Cs₂PbSnCl₆ in P4/m, -3% uniaxial strain along [110] | GGA-PBE | calculated smallest direct gap: 1.605 eV
ordered Hf₀.₂₅Ti₀.₇₅N in P4/mmm, +1% biaxial strain in the (001) plane | GGA-PBE | strain normal to the (001) plane: -0.400 %
Cs₃KRb₂Cl₃Br₃ in Cmm2 | r²SCAN | calculated band gap: 4.83 eV
ordered Cd₀.₅Zn₀.₅Se in P3m1 | PBE+D3(BJ) | volume: 25.4 Å³/atom
BaCaMg₄As₄ in P2/m | GGA-PBEsol | formation energy: -0.92 eV/atom
BiGe₂SbSe₅ in P3m1 | rev-vdW-DF2 | formation energy: -0.29 eV/atom
SbTiO₃ in P4mm | PBE+rVV10L+U | density of states within about 0.2 eV of the Fermi level: 0.160 states/eV per atom | spin polarisation near the Fermi level: 74.72 % | largest spin moment on one atom: 0.763 μB
CdMnTe₂ in Cm | PBE+U | net magnetic moment: 0.00 μB/atom
fluorite-type CoSi₂ | r²SCAN | volume: 12.5 Å³/atom; vs measured: volume = 12.87 Å³/atom (diffraction)
ZrSSe in C2/m | optB86b-vdW | calculated band gap: 0.37 eV; vs measured: ZrSSe (P-3m1): band gap = 1.46 eV (single crystal, n-type, approximate)
MgAl2O4 spinel in Fd-3m, -1% biaxial strain in the (001) plane | rigid-ion Morse (force field) | volume: 9.3 Å³/atom; vs measured: unstrained MgAl2O4 (Fd-3m): volume = 9.87 Å³/atom (diffraction)
YBiV₂O₈ in I4̄ | r²SCAN | mean electron effective mass: 2.32 m_e
ordered In₀.₅Al₀.₅P in P4̄m2, -3% uniaxial strain along [001], other dimensions held | GFN1-xTB (tight binding) (remark: without LO-TO splitting) | highest zone-center phonon frequency: 395 cm-1
PbSnNSb in P3m1 | PET-OMat-S (machine-learned potential) | shear modulus (Hill average): 8.01 GPa | Young's modulus (Hill average): 22.47 GPa | elastic constant C11: 78.77 GPa | elastic constant C12: 40.08 GPa | elastic constant C13: 14.48 GPa | elastic constant C33: 59.98 GPa
Ti₅Mo₂C₃N₄ in Imm2 | GGA-PBEsol | lattice constant a: 3.007 Å | lattice constant b: 4.251 Å | lattice constant c: 21.16 Å | density: 6.425 g/cm³ | mean distance to the nearest neighbour: 2.107 Å | shortest distance from C to its first shell of neighbours: 2.087 Å
ordered Sn₀.₅Ge₀.₅O₂ in Cmmm | vdW-DF-cx | volume: 11.2 Å³/atom
8H-SiC in P6₃mc, +0.8% biaxial strain in the (0001) plane | PBE+D3 | mean electron effective mass: 0.38 m_e; vs measured: unstrained SiC (phase not stated): electron mass = 0.6 m_e (mean value)
In₂GaAl₂P₅ in R3m, +1.2% uniaxial strain along [1-100] | r²SCAN | lattice constant a: 4.021 Å | lattice constant c: 48.86 Å | density: 3.731 g/cm³ | mean distance to the nearest neighbour: 2.399 Å | shortest distance from Al to its first shell of neighbours: 2.356 Å | longest distance from Al to its first shell of neighbours: 2.430 Å
NiO in P4₂/mmc, +2% uniaxial strain along [100], other dimensions held | HSE06 | calculated smallest direct gap: 2.259 eV; vs measured: unstrained NiO (R-3m): band gap = 3.5 eV (4 K, optical reflectivity)
full-Heusler NbFe₂Al, +1.5% biaxial strain in the (001) plane | GGA-PBE (remark: without LO-TO splitting) | highest zone-center phonon frequency: 335 cm-1
CoPtSi₂ in P4mm | GGA-PBE | mean Fermi velocity: 3.471 10⁵ m/s
Al₂SiO₅ in C2/c | GGA-PBE | volume: 8.8 Å³/atom; vs measured: Al2SiO5 (P-1): volume = 9.17 Å³/atom (diffraction)
InAlAsP in Pmm2, +2% uniaxial strain along [100] | GW (G₀W₀@PBE) | calculated smallest direct gap: 1.542 eV
Zr₂Si₃CGe₄ in R3m | GGA-PBEsol | volume: 17.5 Å³/atom
HfNb₃Si₄ in Pm | PET-OMAD-S (machine-learned potential) | lowest optical phonon at the zone centre (negative if imaginary): 126.9 cm⁻¹
Ti₂NbVO₈ in Immm, -2.4% biaxial strain in the (010) plane | SCAN | largest spin moment on one atom: 1.607 μB
Ca₂Mn₂N in P4/mmm, -1% biaxial strain in the (001) plane | GGA-PBEsol | net magnetic moment: 0.00 μB/atom
GaAl₄P₄As in R3m, at 6 GPa | GGA-PBEsol (remark: without LO-TO splitting) | highest zone-center phonon frequency: 497 cm-1
K2CdHgBr6 in P4/mmm, at 4.5 GPa | GGA-PBEsol | density of states within about 0.2 eV of the Fermi level: 0.049 states/eV per atom
LiSrZrNbO₆ in F4̄3m | optB88-vdW | formation energy: -3.22 eV/atom
Ti₃Co₃Ge₂Si in P6̄, +1.5% shear strain between [11-20] and [1-100] | GGA-PBEsol | mean distance to the nearest neighbour: 2.395 Å | shortest distance from Co to its first shell of neighbours: 2.282 Å | longest distance from Co to its first shell of neighbours: 2.701 Å
MnGa₄ in Im3̄m | SCAN (remark: doubtful) | density of states within about 0.4 eV of the Fermi level: 0.252 states/eV per atom